Task: estimate the GGA-PBEsol result for Be₃CdO₄ in Pm, no. 6 (-1.5% biaxial strain in the (001) plane).
Answer: lattice constant a 4.493 Å, lattice constant b 2.777 Å, lattice constant c 5.968 Å, density 4.537 g/cm³, mean distance to the nearest neighbour 1.652 Å and shortest distance from Cd to its first shell of neighbours 2.150 Å

Task: estimate the LDA result for HfZrCN in Cm, no. 8 (+1.6% uniaxial strain along [100]).
Answer: longest distance from C to its first shell of neighbours 2.293 Å and mean transverse strain -0.366 %

Task: estimate the GGA-PBE result for PdPb₂ in I4/mcm, no. 140 (+3% biaxial strain in the (001) plane).
Answer: volume 25.2 Å³/atom
Experiment gives unstrained PdPb2 (I4/mcm) a volume of 22.95 Å³/atom (diffraction).

Q: What does LDA (VWN) give for SrMgSeTe in R3m?
A: The mean electron mass is 0.15 m_e.

Task: estimate the GGA-PBEsol result for BaPbTi₂O₆ in Amm2, no. 38 (+1.6% uniaxial strain along [001]).
Answer: energy relative to the unstrained cell 1.186 meV/atom and uniaxial stress, positive in tension 2.154 GPa

Q: What does GGA-PBEsol give for a sheet of TaWSe4?
A: The work function is 5.37 eV.

Task: estimate the LDA result for stishovite (SiO2) in P42/mnm.
Answer: volume 7.6 Å³/atom
Measurements on it find a volume of 7.79 Å³/atom (diffraction).

Q: What does HSE give for AuInCl4 in C2/m?
A: The calculated smallest direct gap is 2.187 eV.